DFT results

* Co2Cu3 (Immm): MEAM (force field) (remark: without LO-TO splitting) highest Γ-point phonon frequency 251 cm-1
* TiSiN2O (Cc), neutral V_O, 30-atom cell: DFT-PBEsol average outward displacement of the defect's nearest neighbors -0.214 Å, maximum host-atom displacement Δr_max 0.291 Å
* cubic GaAs: PBE0@PBE calculated largest eigenvalue gap in the neighborhood of the Fermi level 1.900 eV, calculated gap between the highest occupied and lowest unoccupied levels 1.900 eV; vs measured: band gap = 1.43 eV (bulk)
* BiSbTe3 (C2/m), sheet, 2 layers: r2SCAN+D3(BJ) ionisation energy 4.90 eV
* hexagonal Gd2O3 (P-3m1), (0001) surface plane, 11.5 Å film: DFT (LDA) ionisation energy 6.05 eV
* HfC (P63mc), B_C (5-fold site), 1 in 16: PET-OMat-S (machine-learned potential) substitution energy 1.89 eV
* Ag2InGaO4 (P-6m2), N_O (site 2 of 4), 12.5% N: PBE+D3(BJ) net μ_spin per cell 0.986 μB, highest spin magnetic moment among all atomic sites 0.732 μB
* 3R-MoSe2 (R3m): HSE06@PBE calculated largest eigenvalue gap in the neighborhood of the Fermi level 1.292 eV, calculated gap between the highest occupied and lowest unoccupied levels 1.292 eV; vs measured: MoSe2 (3-layer polytype, R3m): optical gap = 1.4 eV (nanostructure, 2 layers, 4 K, photoluminescence)
* HfZr3O8 (P1): MACE-MPA-0+D3(BJ) (machine-learned potential) bulk elastic modulus 210 GPa
* SnP (I4mm), (110) surface, 5.4 Å film: DFT (LDA) (remark: doubtful) average DOS within approximately ±0.2 eV of the Fermi level 0.415 states/eV per atom
* SrPd3O4 (Pm-3n), neutral V_Sr, 32-atom cell, from the pure elements: PET-OMat-S (machine-learned potential) defect formation enthalpy ΔHf 6.38 eV
* HfMoCN (P3m1), Zr_Hf, 1 in 9: r2SCAN+SOC average DOS within approximately ±0.4 eV of the Fermi level 0.370 states/eV per atom